According to DFT (r2SCAN), MnSr2B6O12 (space group R-3, no. 148) has a magnetic moment of 0.24 μB per atom. At the WC level, α-Sn (space group Fd-3m, no. 227) shows a DOS within ~0.2 eV of EF of 0.069 states/eV per atom, a G_Hill of 21.79 GPa, a Young's modulus E in the Hill approximation of 55.78 GPa, a C11 of 62.58 GPa, a C12 of 31.98 GPa and a C44 of 27.62 GPa. Measurements on it find a C11 of 69 GPa (semiconducting form), a C12 of 29.3 GPa (gray tin, 300 K) and a C44 of 36.2 GPa (semiconducting form). Measurements on Sn (I41/amd) find a shear modulus of 18.4 GPa (cast). Measurements on Sn (β, I41/amd) find a Young's modulus of 50 GPa (298 K). According to DFT-PBE, Pb2ZrSnO6 (space group R3m) (-1.5% uniaxial strain along [0001]) has a cell volume per atom of 14.6 Å3/atom. At the rev-vdW-DF2 level, PbSi6C5Ge2 (space group R3m, no. 160) shows a DOS within ~0.4 eV of EF of 0.143 states/eV per atom. According to GFN1-xTB (tight binding), the tungsten molybdenum sulfide W3MoS8 (space group P-6m2, no. 187) (-0.5% uniaxial strain along [1-100]) has a cell volume per atom of 17.1 Å3/atom. At the DFT-PBE level, calcite CaCO3 (+1.6% biaxial strain in the (0001) plane) shows a computed minimum direct band gap of 5.229 eV. According to DFT-PBE, Ni2TeO6 (space group P42/mnm) has a cell volume per atom of 10.3 Å3/atom. At the DFT-PBEsol level, GaAlB2N4 (space group P3m1) (+1.5% biaxial strain in the (0001) plane, other dimensions held) shows an avg. NN distance rNN of 1.684 Å, a shortest B–neighbor distance in the first coordination shell of 1.515 Å and a longest B bond length in the first coordination shell of 1.757 Å. According to DFT-PBEsol, the lead hafnium titanium oxide Pb2HfTiO6 (space group Imm2, no. 44) has a density ρ of 9.331 g cm⁻³, an avg. NN distance rNN of 2.041 Å, a unit-cell edge length a of 5.694 Å, a cell parameter along the b axis of 8.003 Å, a lattice constant c of 5.755 Å and a mean bond length between the Hf site and its 6 nearest neighbours of 2.074 Å. According to DFT-PBEsol, the Na-Zn-Sn compound Na6ZnSn2 (space group C2/m, no. 12) has a unit-cell edge length a of 9.985 Å, a cell parameter along the b axis of 5.429 Å, a lattice constant c of 9.231 Å, a density ρ of 2.955 g cm⁻³, an avg. NN distance rNN of 2.967 Å and a conventional unit-cell parameter β of 98.17 °. In experiments on Na6ZnSn2 (C2/m), a = 10.077, b = 5.473, c = 9.316 Å (single crystal, 293 K, single-crystal X-ray diffraction, on the paper's own axes). According to DFT-PBE, cubic perovskite BiAlO3 (space group Pm-3m) (remark: doubtful: it includes the strain energy of another functional's geometry) has an E_f of -1.97 eV/atom. According to DFT (r2SCAN), the palladium oxide PdO2 (space group I4_1/amd, no. 141) has a DOS within ~0.2 eV of EF of 0.427 states/eV per atom. According to DFT-PBE, the lanthanum scandium oxide LaScO3 (space group P3m1, no. 156) has an E_f of -3.31 eV/atom. According to MACE-MPA-0 (machine-learned potential), the ruthenium platinum nickel germanide RuPtNi2Ge4 (space group Pm, no. 6) has a lowest optical-branch frequency at the BZ center (negative for an imaginary mode) of 76.27 cm-1. At the DFT-PBE level, HfPb2GeN4 (space group Cm, no. 8) (+3% uniaxial strain along [100]) shows a longest Hf bond length in the first coordination shell of 2.076 Å and a mean transverse strain ε_trans of -0.675 %. At the PBE+U level, the gadolinium scandium silver germanide Gd4Sc5Ag5Ge8 (space group Immm, no. 71) shows a unit-cell edge length a of 4.177 Å, a cell parameter along the b axis of 10.05 Å and a lattice constant c of 21.98 Å. According to SevenNet-l3i5 (machine-learned potential), the hafnium zirconium oxide HfZrO4 (space group I4_1/a, no. 88) (+1.5% uniaxial strain along [001]) has a strain-induced change in total energy of 1.814 meV per atom and a uniaxial stress (tension positive) of 3.274 GPa. At the AM05 level, Zr2TiVSi4 (space group Pmm2) (at 9 GPa) shows a cell volume per atom of 14.9 Å3/atom. At the DFT (r2SCAN) level, ZrSiS (space group P4/nmm, no. 129) shows a cell volume per atom of 17.1 Å3/atom. As measured, it has a volume of 16.95 Å³/atom (diffraction). At the MACE-MPA-0+D3(BJ) (machine-learned potential) level, the gadolinium gallium aluminum oxide GdGa2AlO6 (space group Cm, no. 8) shows a G_Hill of 61.21 GPa and a Young's modulus E in the Hill approximation of 158.3 GPa. According to DFT (r2SCAN), the Ag-Cu-Pd-Sn compound AgCuPdSn (space group Pm, no. 6) (-2.4% biaxial strain in the (100) plane) has a cell volume per atom of 16.1 Å3/atom. According to rev-vdW-DF2, W2S3Te (space group P3m1, no. 156) (-0.5% uniaxial strain along [1-100]) has a computed minimum direct band gap of 1.051 eV. At the MACE-MPA-0 (machine-learned potential) level, TaSi4C5 (space group Imm2, no. 44) shows a lowest optical-branch frequency at the BZ center (negative for an imaginary mode) of 129.1 cm-1. At the DFT-PBE level, AlNO4 (space group I-4, no. 82) shows a computed bandgap energy of 5.95 eV.